Compound & Symmetry & System & experimental value & Functional & Remark & Result \\
\hline
CrSiTe3 & R-3 & - & ordered moment = 2.8 μB (rhombohedral van der Waals layered, single crystal, for Cr, 2 K, isothermal magnetization) & r²SCAN+rVV10 & - & maximum atom-resolved spin moment 3.360 μ_B \\
trigonal Hf$_3$CN$_2$ & P-3m1, no. 164 & - & - & r²SCAN & - & formation enthalpy -1.8 eV atom⁻¹ \\
cubic CsRb$_3$ (110) & Fm-3m, no. 225 & thickness t = 4.0 Å & - & PET-OMAD-S (machine-learned potential) & - & γ$_{surf}$ 0.1 J/m^2 \\
trigonal Hg$_2$ZnS$_2$Se (11-20) & P3m1, no. 156 & thickness t = 6.2 Å & - & DFT-LDA & doubtful: it includes the strain energy of another functional's geometry & γ$_{surf}$ 0.4 J/m^2 \\
trigonal Mo$_2$SSe$_3$ & P3m1, no. 156 & Nb incorporated on the Mo sublattice (Nb$_\text{Mo}$) (next to 6 Se), x_Nb = 25% & - & PBE+D3(BJ) & doubtful & total magnetization of the cell 0.301 μ_B; maximum atom-resolved spin moment 0.161 μ_B \\
MgCd2ZnS4 & P3m1 & (11-20) surface, 4.0 Å film & - & revPBE+D3(BJ) & - & calculated energy gap 3.0 eV \\
monoclinic Ir$_2$PdZnB$_2$ & Cc, no. 9 & - & - & GGA-PBE & - & formation enthalpy -0.3 eV atom⁻¹ \\
InVC2 & R3m & (11-20) surface, 8.5 Å film & - & GGA-PBEsol & - & EA 4.0 eV \\